Calculated properties

Formula & Symmetry & Case & Functional & Remark & Result & lab value \\
\hline
iridium ditelluride (IrTe$_{2}$) & P$\bar{3}$m1 & +2.25% uniaxial strain along [11-20], other dimensions held & PBE+D3(BJ) & - & mean distance to the nearest neighbour 2.666 Å; shortest distance from Ir to its first shell of neighbours 2.666 Å; longest distance from Ir to its first shell of neighbours 2.670 Å & - \\
Ni$_{3}$Cu$_{3}$Sb$_{2}$ & P$\bar{4}$m2 & - & BLYP & - & calculated band gap 0.00 eV & - \\
MnCl2 & - & sheet, on the lattice of CoCl2 & PBEsol & - & mean distance to the nearest neighbour 2.465 Å; height between the outermost atoms 2.978 Å; mean distance from the Mn site to its 6 nearest neighbours 2.465 Å & - \\
Cs$_{3}$TaO$_{8}$ & I$\bar{4}$2m & +1.5% biaxial strain in the (110) plane & PBEsol & - & calculated band gap 3.01 eV & - \\
CoPd2Pt & Cm & - & MACE-MPA-0 (machine-learned potential) & without LO-TO splitting & highest zone-center phonon frequency 209 cm-1 & - \\
nickel oxide (NiO) & P4$_{2}$/mmc & -2% uniaxial strain along [100] & PBEsol & - & lowest optical phonon at the zone centre (negative if imaginary) 215.9 cm⁻¹ & - \\
Ag$_{2}$Na$_{2}$Cl$_{3}$Br & Pmm2 & +1.6% biaxial strain in the (001) plane & PBE & - & volume 23.9 Å³/atom & - \\
B$_{4}$Al$_{2}$Sb$_{2}$PN$_{3}$ & Pm & - & PBEsol & - & density of states within about 0.4 eV of the Fermi level 0.157 states/eV per atom & - \\
ScGa2Al5N8 & P-42m & - & PET-MAD-S 1.6 (machine-learned potential) & without LO-TO splitting & highest zone-center phonon frequency 811 cm-1 & - \\
AlN & F-43m & +2.25% biaxial strain in the (111) plane & PET-MAD-S 1.6 (machine-learned potential) & - & volume 10.8 Å³/atom & unstrained AlN (P63mc): volume 10.43 Å³/atom (diffraction) \\
NbW$_{3}$S$_{8}$ & Pmm2 & - & LDA & doubtful: it includes the strain energy of another functional's geometry & formation energy -1.08 eV/atom & - \\
GaAl2N3 & P3m1 & P3m1 order with 17% unlike pairs & PBEsol & - & density 4.261 g/cm³; mean distance to the nearest neighbour 1.906 Å; lattice constant a 3.136 Å; lattice constant c 15.17 Å & - \\
cubic PbZrO3 & Pm-3m & started as Pmmm & LDA & - & energy relative to the Pm-3m structure 0.00 meV/atom & - \\
alpha-tungsten trioxide & P4/nmm & +1% uniaxial strain along [110] & GW (G0W0 from PBE) & - & calculated band gap 1.12 eV & unstrained WO3 (monoclinic): band gap 2.6 eV (approximate value) \\
cubic potassium antimonide & Fm$\bar{3}$m & at 1 GPa & MACE-MPA-0 (machine-learned potential) & - & volume 35.3 Å³/atom & K3Sb (Fm-3m) at ambient pressure: volume 38.29 Å³/atom (diffraction) \\
Ba2TiSi2O8 & P4bm & +3% biaxial strain in the (001) plane & PBE & - & hole mass (harmonic mean over directions) 2.651 m_e; energy relative to the unstrained cell 17.61 meV/atom; mean in-plane stress, positive in tension 6.240 GPa & - \\
Co$_{2}$TiAl$_{4}$ & Cm & -1.5% uniaxial strain along [001] & r2SCAN & - & calculated band gap 0.00 eV & - \\
SrZrO$_{2}$ & R3m & - & vdW-DF-C09 & - & volume 18.6 Å³/atom & - \\
Ge$_{3}$Hf$_{3}$N$_{8}$ & Pm & - & MACE-MPA-0 (machine-learned potential) & - & bulk modulus 87 GPa & - \\
CaSn$_{2}$ZnO$_{4}$ & P4mm & - & rVV10 & - & mean electron effective mass 0.52 m_e & - \\
HfZrRe2Si2 & Amm2 & - & optB86b-vdW & - & formation energy -0.78 eV/atom & - \\
cobalt thallium nitride (Co₃TlN) & #221 & - & PET-OMat-S (machine-learned potential) & - & lowest optical phonon at the zone centre (negative if imaginary) 132.1 cm⁻¹ & - \\
Hf$_{3}$SiO$_{8}$ & P$\bar{4}$3m & - & HSE06 & - & calculated smallest direct gap 5.971 eV & - \\
SnWO$_{5}$ & Pm & +1.6% biaxial strain in the (001) plane, other dimensions held & PBE & doubtful & mean electron effective mass 0.57 m_e & - \\
nickel iodide (NiI$_{2}$) & - & two-dimensional crystal & PW91+U & - & calculated band gap 1.59 eV & - \\
SrSnBr$_{4}$ & P4/nmm & - & rVV10 & - & hole mass (harmonic mean over directions) 1.038 m_e & - \\
CaErMn$_{2}$O$_{5}$ & Pmc2$_{1}$ & - & PBE+U & - & volume 13.2 Å³/atom & - \\
Nb$_{2}$CSi & Pmmn & at 6 GPa & PBE & - & longest distance from Nb to its first shell of neighbours 2.366 Å; change in volume -2.998 % & - \\
Nb$_{3}$NiSi$_{4}$ & Pm & - & PBEsol & - & volume 14.4 Å³/atom & - \\
GeSi3O8 & Immm & +1.5% shear strain between [010] and [001] & r2SCAN & - & mean electron effective mass 0.40 m_e & - \\
InBP$_{2}$ & P$\bar{4}$m2 & - & PBE & - & elastic Debye temperature 449.7 K & - \\
HfTi4C2N3 & Imm2 & -1% biaxial strain in the (001) plane & PBE & - & lattice constant a 3.056 Å; lattice constant b 4.296 Å; lattice constant c 15.49 Å; density 7.116 g/cm³; mean distance to the nearest neighbour 2.131 Å; shortest distance from Ti to its first shell of neighbours 2.102 Å & - \\